{"formula": "Mo₂SiO₆", "sg": "Pnma", "xc": "DFT (r2SCAN)", "volume per atom [Å³/atom]": 11}
{"formula": "GaTi₂TaO₈", "sg": "P2₁/m", "xc": "r2SCANh", "volume per atom [Å³/atom]": 11}
{"formula": "Fe₉Sn", "sg": "C2/m", "xc": "DFT (r2SCAN)", "volume per atom [Å³/atom]": 13}
{"formula": "Sc₃ZrN₄", "sg": "P2/c", "xc": "DFT (r2SCAN)", "volume per atom [Å³/atom]": 12}
{"formula": "SrAu₂S₂", "sg": "I4₁/amd", "xc": "DFT (r2SCAN)", "volume per atom [Å³/atom]": 24}
{"formula": "La2In3N5", "sg": "Pmn21", "xc": "DFT (r2SCAN)", "volume per atom [Å³/atom]": 17}
{"formula": "Pb₃S", "sg": "P4/nmm", "xc": "r2SCAN+rVV10", "volume per atom [Å³/atom]": 28}
{"formula": "VOF", "sg": "Pmn21", "xc": "r2SCAN+U", "volume per atom [Å³/atom]": 11}
{"formula": "La₂MoO₆", "sg": "P2₁/c", "xc": "DFT (r2SCAN)", "volume per atom [Å³/atom]": 13, "measured": "La2MoO6 (I-42m): volume 14.85 Å³/atom (diffraction)"}
{"formula": "BiTeF", "sg": "R3m", "xc": "r2SCAN+rVV10", "volume per atom [Å³/atom]": 27}
{"formula": "CuVO₃", "sg": "R3̄c", "xc": "DFT (r2SCAN)", "volume per atom [Å³/atom]": 10}
{"formula": "CuGaMoO5", "sg": "P4/nmm", "xc": "DFT (r2SCAN)", "volume per atom [Å³/atom]": 14}
{"formula": "LiV₈O₁₂", "sg": "Cc", "xc": "r2SCAN+U", "volume per atom [Å³/atom]": 11}
{"formula": "CrSiTeO₇", "sg": "P1", "xc": "r2SCAN+rVV10", "volume per atom [Å³/atom]": 12}
{"formula": "Ni2Pd6H", "sg": "Fm-3m", "xc": "DFT (r2SCAN)", "volume per atom [Å³/atom]": 13}
{"formula": "SnMo₃SiN₅", "sg": "P6̄2m", "xc": "r2SCAN+rVV10", "volume per atom [Å³/atom]": 11}
{"formula": "Au₅Ge₃F", "sg": "P4/nmm", "xc": "DFT (r2SCAN)", "volume per atom [Å³/atom]": 19}
{"formula": "CsYSn₄S₁₀", "sg": "Cm", "xc": "r2SCAN+rVV10", "volume per atom [Å³/atom]": 32}
{"formula": "tantalum pentoxide", "sg": "I4₁/amd", "xc": "r2SCAN+rVV10", "volume per atom [Å³/atom]": 14, "measured": "Ta2O5 (Pmmm): volume 12.73 Å³/atom (diffraction)"}
{"formula": "Ag₄RuO₅", "sg": "P1̄", "xc": "DFT (r2SCAN)", "volume per atom [Å³/atom]": 14}
{"formula": "NbSiSe3", "sg": "R-3", "xc": "r2SCAN+rVV10", "volume per atom [Å³/atom]": 23}
{"formula": "NiSO3·5H2O", "sg": "P1", "xc": "r2SCAN+rVV10", "volume per atom [Å³/atom]": 8}
{"formula": "Hf2TiN4", "sg": "Pnma", "xc": "r2SCAN+rVV10", "volume per atom [Å³/atom]": 12}
{"formula": "Fe₇CoRh₆", "sg": "R3̄", "xc": "DFT (r2SCAN)", "volume per atom [Å³/atom]": 13}